Computed values

Ga26AlN27 in Fm-3m was studied in r²SCANh, where its volume per atom equals 9.2 Å^3/atom.
Within r²SCAN+U, SrNi4O8 in P-1 is found to have a volume per atom of 12.6 Å^3/atom.
Within r²SCANh, La24Ga7SbO48 in Cm is found to have a volume per atom of 15.9 Å^3/atom.
ScAuZn in Cmcm was studied in DFT-r2SCAN, where its volume per atom equals 18.0 Å^3/atom.
Hf3Te2 in I4/mmm was studied in vdW-DF3-opt2, where its volume per atom equals 24.4 Å^3/atom.
OsPdSb6 in Pn-3 was studied in DFT-r2SCAN, where its volume per atom equals 25.8 Å^3/atom.
ScAgSn2 in P4/mmm was studied in DFT-r2SCAN, where its volume per atom equals 21.6 Å^3/atom.
Within DFT-r2SCAN, Y4Fe3Al16 in Pm is found to have a volume per atom of 17.8 Å^3/atom.
Mn5As4 in Cmc2_1 was studied in DFT-r2SCAN, where its volume per atom equals 17.3 Å^3/atom.
Rh2GaGe2 in P-3m1 was studied in DFT-r2SCAN, where its volume per atom equals 15.7 Å^3/atom.
Within DFT-r2SCAN, Sb5Se5S2 in P1 is found to have a volume per atom of 31.2 Å^3/atom.
Within DFT-HSE06, orthorhombic Y2W3O12 in Pbcn is found to have a volume per atom of 21.2 Å^3/atom.
Ba4ZrN4 in P-1 was studied in DFT-HSE06, where its volume per atom equals 22.5 Å^3/atom.
Within r²SCAN+U, RbCrF6 in R-3 is found to have a volume per atom of 14.9 Å^3/atom.
Within r²SCAN+rVV10, WO3 in P4/nmm is found to have a volume per atom of 13.8 Å^3/atom. When it is measured, the volume is 13.83 Å³/atom (diffraction).
Within r²SCAN+rVV10, Cd3BeTe4 in I-42m is found to have a volume per atom of 31.0 Å^3/atom.
CuPd5Se8 in C2/m was studied in DFT-r2SCAN, where its volume per atom equals 19.6 Å^3/atom.
half-Heusler HfNiSn was studied in DFT-r2SCAN, where its volume per atom equals 18.6 Å^3/atom. Experiment gives it a volume of 18.77 Å³/atom (diffraction).
olivine-type Ca2SnS4 was studied in DFT-r2SCAN, where its volume per atom equals 26.8 Å^3/atom.
Within r²SCAN+rVV10, Mg2Cd2Te3S in C2 is found to have a volume per atom of 31.1 Å^3/atom.
Within r²SCAN+U, Mg7Ni16GaO32 in I-42m is found to have a volume per atom of 10.0 Å^3/atom.
HfTiNbC3 in Imm2 was studied in DFT-r2SCAN, where its volume per atom equals 11.3 Å^3/atom.
Sc2OsSn in Fm-3m was studied in r²SCAN+rVV10, where its volume per atom equals 18.7 Å^3/atom.
CaY6Te8 in Fm-3m was studied in r²SCAN+rVV10, where its volume per atom equals 30.7 Å^3/atom.